Simulation summary

* yttrium aluminum garnet (Al5Y3O12): HSEsol Debye temperature 753 K; vs observed: Debye temperature 750 K (single crystal)
* LiMnPO4 (Pnma): DFT-HSE06 (remark: of the electrons alone, at long wavelengths) refractive index 1.67, birefringence 0.0144; vs observed: refractive index 1.673 (at 589 nm, greatest principal value), size of the birefringence 0.01 (lithiophilite, single crystal, at 589 nm)
* barium mercury selenide (BaHgSe2) (Pmc2_1), after r2SCAN+rVV10 structural relaxation: DFT-HSE06 theoretical band gap 1.56 eV; vs observed: band gap 1.56 eV (optical diffuse reflectance spectroscopy)
* AgCs2SbCl6 double perovskite (Fm-3m): rev-vdW-DF2 lattice constant a 10.668 Å; vs observed: a = 10.664 Å (single crystal, 213 K, single-crystal X-ray diffraction)
* bromargyrite (AgBr): DFT-PBE TO phonon at Γ 67.6 cm⁻¹; vs observed: zone-centre TO phonon 79.6 cm⁻¹ (table mostly at 300 K)
* Bi7O5F11 (C2): DFT-PBE lattice constant a 13.636 Å, lattice constant b 5.694 Å, lattice constant c 9.324 Å, cell angle β 95.98 degrees; vs observed: a = 13.524, b = 5.529, c = 9.189 Å (293 K, powder X-ray diffraction, on the paper's own axes)
* bismuth molybdenum oxide (Bi2Mo3O12) (P2_1/c): vdW-DF2 (remark: it relaxed far from the starting structure) volume 15.8 Å³/atom; vs observed: volume 13.99 Å³/atom (diffraction)
* quartz-type GaAsO4: DFT-PBEsol elastic constant C33 90.4 GPa, elastic constant C44 26.1 GPa, elastic constant C66 14.8 GPa; vs observed: C33 103.5 GPa (single crystal, Brillouin spectroscopy), C44 30.7 GPa (single crystal, Brillouin spectroscopy), C66 19.1 GPa (by Brillouin spectroscopy, on a single crystal)
* CaMg2Bi2 intermetallic (P-3m1): vdW-DF-cx volume 29.7 Å³/atom; vs observed: volume 29.57 Å³/atom (173 K, diffraction)
* 2-MnP4: MS2 formation energy -0.39 eV/atom
* CsSCN (Pnma): BLYP (remark: it relaxed far from the starting structure) volume 35.6 Å³/atom; vs observed: volume 26.31 Å³/atom (diffraction)
* C15 Ru2La (Fd-3m): revTPSS formation energy -0.03 eV/atom
* wurtzite CdS: DFT (LDA) static dielectric constant 9.5; vs observed: static permittivity 8.9 (300 K)
* thallium copper tin sulfide (Tl2Cu2SnS4) (Ibam): SCAN lattice constant a 5.241 Å, lattice constant b 11.509 Å, lattice constant c 13.617 Å; vs observed: a = 5.379, b = 11.268, c = 13.413 Å (175 K, diffraction, on the paper's own axes)
* B2 PdSc: r2SCAN+rVV10 formation energy -0.90 eV/atom; vs observed: formation enthalpy -179 kJ/mol
* half-Heusler MnPtSn (F-43m): r2SCAN+rVV10, corrected for spin-orbit coupling formation energy -0.53 eV/atom